First-principles data

The (201) surface of TaAg55Al8 (P4/mmm) (slab: large) was studied in r²SCAN, where its ΔE_H$_{2}$O* (r2SCAN) equals -0.81 eV, its ΔE_NH$_{3}$* (r2SCAN) equals -1.27 eV and its r²SCAN relative adsorption energy ΔΔE_ads(H$_{2}$O − NH$_{3}$) equals 0.45 eV.

Within r²SCAN+rVV10, monoclinic CsBa$_{3}$Si$_{4}$ (P2$_{1}$/m) is found to have an atomic volume of 32 Å3/atom.

Within r²SCAN, the (105) surface of Ta2NbW6Os (P4/mmm) is found to have an electron work function of 4.7 eV.

rhombohedral HgTiO$_{3}$ (R3c) was studied in HSE06, where its atomic volume equals 11 Å3/atom.

Within HSE06, tetragonal CuBe$_{2}$GaTe$_{4}$ (I$\bar{4}$2m) is found to have a computed electronic band gap of 1.6 eV.

Ca2GeO4 (Fd-3m) was studied in r²SCAN, where its atomic volume equals 13 Å3/atom. In the lab, Ca2GeO4 (Pnma) shows a volume of 14.46 Å³/atom (295 K, diffraction).

Within r²SCAN, orthorhombic CsCu$_{3}$O$_{4}$ (Cmmm) is found to have a highest magnetic moment on any atom of 0.28 Bohr magnetons, a μ$_{0M}$ of 0.00 T and a magnitude of the spin polarization at the Fermi level of 0.00 %.

Within PBEsol, the (0001) face of trigonal Zr$_{11}$C$_{10}$O$_{2}$ (P$\bar{3}$m1) is found to have a surface energy γ of 0.2 J m⁻².